crystal & space group & system & expt. & functional & remark & result \\
\hline
monoclinic Ca$_2$NaO$_6$Os & No. 14 & - & - & r2SCANh & - & computed band gap 0.9 eV \\
iridarsenite (iridium diarsenide) & No. 14 & - & - & G0W0 from r2SCAN (with r2SCAN's spin-orbit coupling added) & - & computed least direct gap by G0W0 with spin-orbit coupling 1.52 eV; computed excess of the least direct gap over the band gap by G0W0 with spin-orbit coupling 0.35 eV \\
tetragonal CuGeZr$_4$ & No. 97 & - & - & linear response in PBEsol & - & electron-phonon coupling λ 0.68 \\
tetragonal AlCo$_2$ & No. 123 & - & - & r2SCAN & - & largest atomic moment 2.17 μB; magnetisation 0.85 T; size of the spin polarisation at Fermi level 40 %; lead of parallel spins over the best other order 23 meV per magnetic atom \\
tetragonal Al$_2$GaMn & No. 139 & - & - & r2SCAN & - & shear modulus 54 GPa; Young's modulus 135 GPa \\
hexagonal HgP$_2$ & No. 194 & - & - & Boltzmann transport at a constant relaxation time (r2SCAN's bands fitted to HSE06's, with spin-orbit coupling) & - & complexity factor with 10²¹ holes per cm³ at 600 K 14.1 \\
rhombohedral Co$_{15}$Fe$_2$La$_2$ & No. 166 & (10$\bar{1}$1) surface plane & - & r2SCAN & - & surface energy 1.6 J/m² \\
rock-salt barium telluride & No. 225 & - & - & HSE06 & - & highest vibration at Γ, without the longitudinal shift, in HSE06 92 cm⁻¹; strength of the strongest infrared line in HSE06 281 km/mol per formula unit; strength per volume of all the infrared lines in HSE06 3.21 km/mol per Å³; share of the strongest infrared line in the strength of all, in HSE06 100 %; frequency of the strongest infrared line in HSE06 92 cm⁻¹ \\
orthorhombic Ca$_3$Ge$_2$O$_7$ & No. 36 & temperature: 300, grain: 20, mass of: Ca, mass: 70.8 & - & Boltzmann equation in r2SCAN, with Ca's mass set to 70.8 & - & mean lattice thermal conductivity at 300 K by the Boltzmann equation in r2SCAN, with one element's mass changed 4.22 W/(m K); lattice thermal conductivity in its best direction at 300 K by the Boltzmann equation in r2SCAN, with one element's mass changed 4.42 W/(m K); lattice thermal conductivity in its worst direction at 300 K by the Boltzmann equation in r2SCAN, with one element's mass changed 3.96 W/(m K); ratio of the best direction's lattice thermal conductivity to the worst's at 300 K by the Boltzmann equation in r2SCAN, with one element's mass changed 1.12; mean lattice thermal conductivity with one isotope of each element at 300 K by the Boltzmann equation in r2SCAN, with one element's mass changed 4.24 W/(m K); mean width of the phonons, as a share of their frequency, at 300 K by the Boltzmann equation in r2SCAN, with one element's mass changed 2.94 % \\
tetragonal In$_2$S$_8$Zn$_5$ & No. 119 & (112) surface plane & - & r2SCAN & - & surface energy 0.5 J/m² \\
hexagonal lutetium scandate (LuScO$_3$) & No. 185 & - & - & r2SCAN & - & holes' least distance to the next band, among the states near their edge 0.03 eV; hole mass in the lightest direction 2.31 mₑ; hole mass in the heaviest direction 5.79 mₑ; distance from the holes' edge to the other spin's 0.00 eV; holes' distance to the next band at their edge 0.11 eV \\
monoclinic CaF$_2$O$_8$P$_2$V$_2$ & No. 5 & - & - & r2SCAN+U & - & formation energy -2.9 eV per atom \\
monoclinic indium antimonate (InSbO$_4$) & No. 14 & - & - & QSGW with the vertex & - & band gap by QSGW with the vertex 4.09 eV; least direct gap by QSGW with the vertex 4.09 eV \\
orthorhombic cesium metatitanate (Cs$_2$TiO$_3$) & No. 63 & - & - & Boltzmann transport at a constant relaxation time (r2SCAN's bands fitted to HSE06's, with spin-orbit coupling) & - & conductivity mass with 10²¹ holes per cm³ at 600 K 5.49 mₑ; Seebeck coefficient with 10²¹ holes per cm³ at 600 K from the bands alone 241 μV/K; ratio of the best axis's peak power factor with electrons at 600 K to the worst axis's at that doping 5.8; ratio of the best axis's peak power factor with holes at 600 K to the worst axis's at that doping 4.9; complexity factor with 10²¹ electrons per cm³ at 600 K 0.7; complexity factor with 10²¹ holes per cm³ at 600 K 1.4 \\
tetragonal LaO$_4$Pd$_2$ & No. 88 & (211) surface plane & - & r2SCAN & - & work function 4.6 eV \\
PbHfS3 & Pnma & - & - & r2SCAN & - & bulk modulus 32 GPa \\
rhombohedral Ba$_4$O$_6$Pt & No. 167 & - & - & r2SCAN & - & formation energy -2.4 eV per atom \\
DyCd2 & P6/mmm & - & - & r2SCAN & 4f moments left out & magnetic moment 0.0 μB per atom \\
L21 InPd$_2$Sc & - & - & - & phonons alone in r2SCAN, at 300 K & - & mean free path of electrons at 300 K in r2SCAN, with any correction for spin-orbit coupling 6.6 nm; phonon-limited resistivity at 300 K 16.74 μΩ cm \\
monoclinic Cd$_2$Se$_3$Zn & No. 9 & (010) surface plane & - & r2SCAN+rVV10 & - & surface energy 0.5 J/m² \\
tetragonal AlAuTe$_2$ & No. 122 & - & - & HSE06 & - & least vertical distance from the electrons' band to the next, near its edge, in HSE06, up to 5 eV 1.07 eV \\
hexagonal Al$_3$FeSi$_2$Y$_3$ & No. 189 & - & - & r2SCAN & - & magnetic moment 0.0 μB per atom \\
Ca2FeNbO6 & P21/c & - & - & HSE06 & - & free path beyond which half of the heat is carried at 300 K by the Boltzmann equation in HSE06 21.6 nm; share of the heat-carrying phonons' scattering that is by four-phonon collisions at 300 K by the Boltzmann equation in HSE06 8.4 % \\
orthorhombic CaIrMg$_4$ & No. 63 & - & - & r2SCAN & - & mean ε2 of the transitions between bands from 800 to 2500 nm 50.6; mean absorption of a small sphere in water from 700 to 1350 nm 3.5 μm² per μm³; mean absorption of a small sphere in water from 400 to 700 nm 23.2 μm² per μm³ \\
orthorhombic O$_5$PaV & No. 57 & (001) surface plane & - & r2SCAN & - & surface energy 0.9 J/m² \\
GaSnBi & I4mm & - & - & HSE06, intrinsic part, bands filled at 300 K & - & spin Hall conductivity in HSE06 1374 ħ/e S/cm; spin Hall conductivity in HSE06 with the spin along its own flow 307 ħ/e S/cm \\
tetragonal BiGa$_2$Se$_4$ & No. 126 & - & - & G0W0 from r2SCAN (with r2SCAN's spin-orbit coupling added) & - & computed least direct gap by G0W0 with spin-orbit coupling 2.52 eV; computed excess of the least direct gap over the band gap by G0W0 with spin-orbit coupling 0.15 eV \\
orthorhombic Mg$_3$MoN$_4$ & No. 31 & - & - & HSE06 & - & computed band gap 4.3 eV \\
orthorhombic Ba$_2$Se$_3$Zn & No. 62 & - & - & HSE06 & - & lattice thermal conductivity along a at 300 K by the Boltzmann equation in HSE06 0.80 W/(m K); lattice thermal conductivity along b at 300 K by the Boltzmann equation in HSE06 1.63 W/(m K); lattice thermal conductivity along c at 300 K by the Boltzmann equation in HSE06 0.86 W/(m K); free path beyond which half of the heat is carried at 300 K by the Boltzmann equation in HSE06 14.3 nm; mean lattice thermal conductivity with one isotope of each element at 300 K by the Boltzmann equation in HSE06 1.11 W/(m K); share of the heat-carrying phonons' scattering that is by four-phonon collisions at 300 K by the Boltzmann equation in HSE06 8.1 % \\
AcAlO3 & Pm-3m & - & - & HSE06 & - & volume 11 Å³ per atom \\
orthorhombic Na$_2$NiO$_2$ & No. 36 & - & volume = 11.84 Å³/atom (diffraction) & HSE06+D3 & - & volume 11 Å³ per atom \\
kotoite (magnesium orthoborate) & - & - & - & DD-r2SCANH & - & excess of the least direct gap over the band gap by DD-r2SCANH 0.36 eV \\